Computed values

When trinickel silicide (Ni3Si) in Pm-3m, #221 (-0.8% uniaxial deformation along [110]) is calculated with GGA-PBE, the V/N is 10.7 A^3/atom.

We ran GGA-PBE on wurtzite zinc monoselenide in P63mc, #186 and found that its V/N is 23.7 A^3/atom. Experimentally, ZnSe (P63mc) has a volume of 22.39 Å³/atom (diffraction).

We ran r²SCAN on cubic niobium-three-tin (biaxially strained by +1% in the (001) plane) and found that its V/N is 18.8 A^3/atom. When unstrained Nb3Sn (Pm-3n) is measured, the volume is 18.42 Å³/atom (diffraction).

When rocksalt rubidium bromide is calculated with PBE+D3, the V/N is 43.0 A^3/atom. In experiments on it, the volume is 40.65 Å³/atom (diffraction).

When TaWN2 in P3m1, #156 is calculated with PET-OMAD-S (machine-learned potential), the V/N is 12.2 A^3/atom.

We ran GGA-PBEsol on rock-salt RbI in Fm-3m and found that its V/N is 48.5 A^3/atom. As measured, it has a volume of 49.21 Å³/atom (diffraction).

When YScN2 in P3m1 is calculated with PET-OMAD-S (machine-learned potential), the V/N is 15.1 A^3/atom.

When zinc-blende GaAs in F-43m (+2.4% uniaxial strain along [110]) is calculated with r²SCAN, the V/N is 23.1 A^3/atom. In experiments on unstrained GaAs (F-43m), the volume is 22.59 Å³/atom (diffraction).

When normal spinel magnesium aluminium oxide (at 1.5 GPa) is calculated with GGA-PBEsol, the V/N is 9.4 A^3/atom. Experiment gives MgAl2O4 (Fd-3m) at ambient pressure a volume of 9.45 Å³/atom (diffraction).

We ran rev-vdW-DF2 on GaAlO3 in R3m (+1% biaxial strain in the (0001) plane) and found that its V/N is 10.2 A^3/atom.

When Mg2CaSb2 in P-3m1, #164 is calculated with GGA-PBEsol, the V/N is 27.9 A^3/atom. Experiment gives Mg2CaSb2 (P-3m1) a volume of 28.51 Å³/atom (diffraction).

When NiRuSi2 in P4/mmm, #123 is calculated with SCAN, the V/N is 11.5 A^3/atom.